First-principles data

NaCl-type SnTe was studied in DFT-LDA, where its spectral reflectance at 589 nm equals 74.36 %, its RI at 589 nm equals 3.209, its extinction coefficient k at 589 nm equals 5.688, its RI at 193 nm equals 1.490 and its extinction coefficient k at 193 nm equals 2.086. In experiments on it, the refractive index is 6.5 (rock salt, 300 K). Within GGA-PBEsol, MnRu (Pm-3m) (on the lattice of MnFe) is found to have a net magnetization of 1.35 μB/atom. Cu3Bi3Te5Se (Cm) was studied in r²SCAN, where its hole effective mass m_h* harmonically averaged over directions equals 0.150 m_e. Within G0W0+BSE, CSe2 (Pa-3) (at 2 GPa) is found to have an E_b^exc of the direct-exciton ground state of 1.037 eV, an E_opt (first bright exciton) of 2.860 eV and a n(589 nm) with excitonic effects of 2.366. Within HSE, ordered Cd0.4Zn0.6S0.4Te0.6 (R3m) ((0001) biaxial strain, ε = +1%) is found to have a theoretical energy gap of 1.05 eV. Within HSE, ZrMnZn3Hg (R3m) (uniaxial strain ε = +0.8% along [0001]) is found to have a DOS near E_F (about ±0.2 eV) of 0.455 states/eV per atom, an electron spin polarization in an energy window around E_F of -23.74 % and a highest spin moment of any atom of 4.029 μB. Within PET-OMat-S (machine-learned potential), LaBiTe (P4/nmm) is found to have a lowest zone-centre optic mode frequency (negative when imaginary) of 42.09 cm-1. RuPt2NiAl4 (Cmmm) ((010) biaxial strain, ε = +1%) was studied in GGA-PBEsol, where its cell volume per atom equals 13.5 Å³ per atom. Within PET-OMAD-S (machine-learned potential), SrZnIn (C2/m) is found to have a VRH shear modulus G of 24.13 GPa, an isotropic Young's modulus in the Voigt–Reuss–Hill (VRH) scheme of 59.90 GPa, a Hill-averaged Poisson ratio of 0.241, a longitudinal wave velocity of the polycrystalline aggregate of 3.494 km/s, a transverse sound velocity v_t of the polycrystalline aggregate of 2.041 km/s and a θ_D from the mean sound velocity of 228.7 K. Within DD-RSH-CAM, hexagonal WO3 (P6/mmm) ((11-20) biaxial strain, ε = +1%) is found to have a theoretical energy gap of 1.89 eV. Experimentally, WO3 (P6/mmm) has a band gap of 2.81 eV (nanostructure, UV-vis diffuse reflectance). As2STe2 (P2/m) was studied in r2SCAN+D3(BJ), where its hole effective mass m_h* harmonically averaged over directions equals 0.295 m_e. V5Zn2Al (I4/mmm) was studied in PET-MAD-S 1.6 (machine-learned potential) (remark: without LO-TO splitting), where its highest-frequency Γ mode without LO–TO splitting equals 407 cm-1.